compound	symmetry	case	theory	remark	result	measured
reaction AlBrI(g) + e⁻ → AlI⁺(g) + Br(g) + 2e⁻	-	-	PBE0-D3(BJ)//ωB97X-D3(BJ)	not checked against measurements	thermochemical threshold energy at 0 K 11.19 eV	-
diffusion of the Al self-interstitial along the coincidence interface of NiAl(110) with Si-terminated 3C-SiC(111)	-	matched at 10:14 surface cells, rotated by 10.9°, SiC strained by 1.4% and -0.6%	RPBE	the same calculation in r2SCAN missed its lab check; an idealized interface; the defect's lowest form includes an antisite, and might come apart; a path might leave an antisite behind; may depend on the cell's width	migration barrier (along [001]) 1.60 eV; migration barrier in the easiest direction minus the bulk's 0.89 eV; migration barrier in the easiest direction minus the bulk's, plus the segregation energy -2.54 eV	-
SiBr₃I adsorbed on the Si-terminated (112) surface of tetragonal MoSi₂	-	-	RPBE//rev-vdW-DF2	the same calculation in rev-vdW-DF2 missed its lab check; an adsorbate has partly split	adsorption energy (negative if bound) 0.19 eV; formation energy (against HBr(g), SiH4(g), HI(g) and H2(g)) -2.36 eV	-
rutile-phase TiO₂ containing 4 Sc and 4 Ta in place of Ti atoms per 8 formula units	-	lowest arrangement found, stress-free, space group P-421m, the ideal rutile cell's axes a ≤ b, single domain at 0 K and fixed strain	PBEsol	the same calculation in r2SCAN+rVV10 missed its lab check; undoped rutile TiO2 comes out much too soft	permittivity between fields of ±1 MV/cm (along b) 38.4; polarization induced by 1 MV/cm (along b) 3.31 μC/cm²; energy density stored at 1 MV/cm (along b) 1.65 J/cm³	-
clean TiN(100)	-	trimethylamine adsorbed, 1.16 nm² cell	optB88-vdW//r2SCAN+rVV10	not checked against measurements	molecular adsorption energy (negative if bound) -1.09 eV	-
intermetallic Al₃Sc	#221	isolated 1.18 nm thick (111) slab, 5 atomic layers, with 3.5 Cl atoms/nm² adsorbed in an ordered layer on the top face	r2SCAN	not checked against measurements	adsorption energy per Cl atom (against ½ Cl2, negative if bound, without zero-point energy) -2.57 eV	-
t-WSi₂(110)/Si-terminated 3C-SiC(111) coincidence interface containing interstitial N	-	one solute atom per 0.71 nm², matched at 4:9 surface cells, rotated by 0.2°, SiC strained by -1.7% and -2.5%	r2SCAN	this method missed its lab check; an idealized interface, with no sites tried inside the SiC; includes a transfer of charge that parted faces wouldn't have	Rice-Wang change in the work of separation per solute atom (negative if embrittling) (solute on the SiC fracture surface) -0.52 eV; change in the work of separation per area (solute on the SiC fracture surface) -0.12 J/m²	-
gaseous MoO2Cl(OiPr)	-	name: chloro(isopropoxo)dioxomolybdenum	B2GP-PLYP-D3(BJ)//ωB97X-D3(BJ)	not checked against measurements; the ion is at best metastable	adiabatic ionization energy 10.19 eV	-
CHOH adsorbed on the Si-terminated CoSi₂(111) surface	-	-	rev-vdW-DF2	-	net Bader charge on the adsorbate -0.64 e; work function change on adsorption (one adsorbate per 1.12 nm²) -0.03 eV; highest harmonic wavenumber of the adsorbate 3508 cm-1	-
wurtzite GaN with 25% Sc on the cation sublattice	-	(0001) film at -2% biaxial strain, one quasi-random Ga36Sc12N48 cell, lowest unconstrained path found for polarization reversal in 48 formula units	LDA	not checked against measurements	switching barrier 102.9 meV per formula unit	-
zinc-blende Si₀.₅Ge₀.₅	-	S interstitial, an ordered alloy, in the lowest form on its migration path	HSE06	a rival form or path lies close; not checked against measurements	lowest principal value of the elastic dipole (positive if it expands the crystal) (charge 0) 3.5 eV; middle principal value of the elastic dipole (positive if it expands the crystal) (charge 0) 5.7 eV; highest principal value of the elastic dipole (positive if it expands the crystal) (charge 0) 24.2 eV	-
subsurface interstitial H under the Si-terminated NiSi2(111) surface	-	the most weakly bound atom of an adsorbed layer of 9.8 H atoms/nm² (5 per cell), with the others left on the surface, most stable site 2.58 to 5.16 Å deep	rev-vdW-DF2	-	largest displacement of a host atom (in the cell, from all its H atoms together) 0.34 Å; strain energy of the host lattice (in the cell, from all its H atoms together) 0.95 eV	-
COS on α-cristobalite SiO₂(101) with 4.9 single silanols per nm²	-	coverage 0.61 per nm², intact	r2SCAN+rVV10	this method missed its lab check	adsorption energy (negative if bound) -0.33 eV	-
dissociative ionization of gaseous W(CO)₃(N₂) to W(CO)₃⁺ + N₂ + 2e⁻ by electron impact	-	-	B2GP-PLYP-D3(BJ)//ωB97X-D3(BJ)	not checked against measurements	thermochemical threshold energy at 0 K 9.33 eV	-
an isolated pair of neutral Cl and Pb atoms	-	lowest electronic state found, head-on collision, by centre-of-mass energy	scalar-relativistic r2SCAN	not checked against measurements	distance of closest approach (at 300 eV) 0.867 Å; distance of closest approach (at 1000 eV) 0.624 Å; distance of closest approach (at 3000 eV) 0.4355 Å	-
clean Pt(111) surface	-	one impact of a neutral 6.8 eV Xe atom, incident at 30° from the normal, on a line that passes 1.91 Å from Pt at the top and 0.58 Å from Pt at the top, slab at 0 K	r2SCAN molecular dynamics	one trajectory, not a mean	greatest depth of the Xe (below the host's highest atom, negative above it) -1.66 Å; closest approach of the projectile to any Pt atom 2.17 Å; greatest recoil energy of any of the slab's Pt atoms 1.86 eV	-
loss of one H atom from adsorbed CH₂CHC(O)CHCHCCH to the Mo(110) surface, leaving CHCHC(O)CHCHCCH* and H*	-	-	rev-vdW-DF2	not checked against measurements	reaction energy (each species adsorbed separately) -0.63 eV	-
rutile SnO₂	#136	Fe incorporated on the Sn sublattice, charge +1, 3 unpaired electrons, no free-carrier scattering, 1e20 defects/cm³, averaged over directions	r2SCAN + T-matrix and Boltzmann transport	this method missed its lab check on dopants that give free carriers; leaves out scattering by the defect's spin or reorientation; the change in the bonds probably reaches beyond the atoms calculated	lattice thermal conductivity at 300 K (with only the defect's mass change) 42.7 W/(m K)	-
CaCo2Si2	I4/mmm	-	PBEsol	-	lattice constant a 3.8451 Å; lattice constant c 9.810 Å	a = 3.916, c = 9.918 Å (X-ray diffraction)
splitting of the silicon–chlorine bond of SiH(SiH₃)₂–Cl (a cluster mimicking silicon etched with a halogen) by solvent water with assistance from HF	-	3 further explicit waters, etchant at 1 mol/L, associative path	ωB97M-V/C-PCM//B3LYP-D4	this method missed its lab check	Gibbs energy of the reactant complex relative to the separated reactants (25 °C) 36.7 kJ/mol; Gibbs energy of the intermediate relative to the separated reactants (adduct, 25 °C) 33.2 kJ/mol; Gibbs energy of the second transition state relative to the separated reactants (Si-Cl breaks and 3 H transfers, 25 °C) 40.2 kJ/mol; Gibbs energy of the product complex relative to the separated reactants (25 °C) 28.3 kJ/mol	-
gas-phase reaction InHCl2 → InHCl + Cl	-	-	a collision-limit estimate on CCSD(T)//PBE0-D3(BJ)	not checked against measurements	log10 of an upper bound on the high-pressure rate constant in s⁻¹ (200 °C) -24.9; log10 of an upper bound on the high-pressure rate constant in s⁻¹ (300 °C) -17.6; log10 of an upper bound on the high-pressure rate constant in s⁻¹ (400 °C) -12.5	-
tantalum nitride (Ta₃N₅)	#63	Zn incorporated on the Ta sublattice, on the 8f site with 6 N neighbours at a mean 2.09 Å	r2SCAN	this charge state isn't settled	Bader charge of the Zn atom (defect charge +1) 1.26 e; Bader charge of the Zn atom (defect charge 0) 1.26 e; Bader charge of the Zn atom (defect charge -3) 1.25 e	-
amorphous oxide with a metal composition of In:Ga:Zn = 1:1:4	-	Zn atom (bonded to 4 O; 3.78 Å from the defect) at an O vacancy holding one H (charge -1; as H on metal; the missing O was bonded to 1 Ga and 2 Zn; nearest metals Zn at 1.6 Å, Zn at 1.7 Å, Zn at 2.1 Å, Zn at 2.2 Å and Zn at 3.3 Å)	LAK on r2SCAN geometries	such values missed their lab check; a learned potential made the glass; it may ionize in a larger cell; metals trap two of the electrons, and in HSE06 such forms are almost never as stable as charge +1; includes a lasting rearrangement of the glass	quadrupole coupling C_Q of ⁶⁷Zn -21.9 MHz	-
uncovered (0001) surface of beta-phase Si₃N₄	-	etch step CF3I(g) → CF2 (on 1 N) + F (on 1 Si) + I (on 1 Si) (CF3I breaking its C-I bond), 1.50 nm² cell	r2SCAN+rVV10	the surface is metastable, as it has a lower form	I-C distance at the transition state (a bond that the reaction breaks) 2.87 Å	-
polar orthorhombic (Pca21) Hf0.5Zr0.5O2 with Ce on 6.25% of the cation sites	-	(001) film at +1% biaxial strain, one quasi-random Hf15Zr15Ce2O64 cell, uniform polarization reversal with oxygen crossing the cation planes, through Pbcm	PBEsol	the same calculation in r2SCAN+rVV10 missed its lab check; real films switch at far lower fields	intrinsic coercive field from the path's steepest slope (forward) 15.4 MV/cm; intrinsic coercive field from the path's steepest slope (backward) 15.4 MV/cm	-
isolated neutral F–K atom pair	-	lowest electronic state found, spin-unrestricted	scalar-relativistic r2SCAN	-	expectation value of S² (0.125 Å apart) 1.00; expectation value of S² (0.15 Å apart) 1.00; expectation value of S² (0.2 Å apart) 1.00; expectation value of S² (0.25 Å apart) 1.00; expectation value of S² (0.3 Å apart) 1.00; expectation value of S² (0.35 Å apart) 1.00	-
aqueous cleavage of the Si-Si bond of SiH-Si across the dimer of a nine-atom cage cut from Si(100) and capped with H (a cluster model of silicon) by HF	-	3 further explicit waters, etchant at 1 mol/L, direct path with no adduct	ωB97M-V/C-PCM//B3LYP-D4	this method missed its lab check	Gibbs energy of the reactant complex relative to the separated reactants (25 °C) 36.1 kJ/mol; Gibbs energy of the intermediate relative to the separated reactants (with the bond broken and a new group on the center, 25 °C) 96.6 kJ/mol; Gibbs energy of the product complex relative to the separated reactants (25 °C) -41.6 kJ/mol	-
gas-phase dissociative ionization e⁻ + RuCp(dmpd) → Ru(dmpd) + Cp⁺ + 2 e⁻	-	dmpd: 2,4-dimethylpentadienyl	ωB97M-V//ωB97X-D3(BJ)	not checked against measurements	thermochemical threshold energy at 0 K 13.66 eV	-
Cu	#225	type A step (close-packed edge, {100}-type riser) between (111) terraces, unreconstructed, one layer high, from the vicinal (112) surface with terraces 5.8 Å wide	RPBE on rescaled PBEsol geometries	the same calculation in r2SCAN+rVV10 missed its lab check	step formation energy per period 237 meV; step formation energy per length 91.0 meV/Å	-
diamond (C)	-	H interstitial neighboring a substitutional N dopant, charge +1, spin 1/2, about C3v symmetry, nucleus: C with 4 C at 1.51 to 1.55 Å, 4.3 Å from the atom with the most spin, mean of 3 alike	DD-PBE0 on HSE06 geometries	-	isotropic ¹³C hyperfine coupling a 5.25 MHz; axial ¹³C hyperfine coupling b (A∥ = a + 2b) 0.83 MHz; net spin on the atom (in its Voronoi cell) 0.005 electrons	-
gaseous RuO2I	-	name: iododioxoruthenium	B2GP-PLYP-D3(BJ)//ωB97X-D3(BJ)	not checked against measurements; probably a little low, as the bonds to iodine come out too short	vertical electron affinity 2.91 eV; anion vertical detachment energy 3.14 eV	-
Al(CH₃)₂Cl₂(a) + Cu(a) → Al(CH₃)Cl₂(a) + Cu(CH₃)(a) on θ-CuAl₂(001) (Al-terminated)	-	-	rev-vdW-DF2	this method missed its lab check; the surface itself rearranges	activation barrier from the separately adsorbed reactants 1.00 eV	-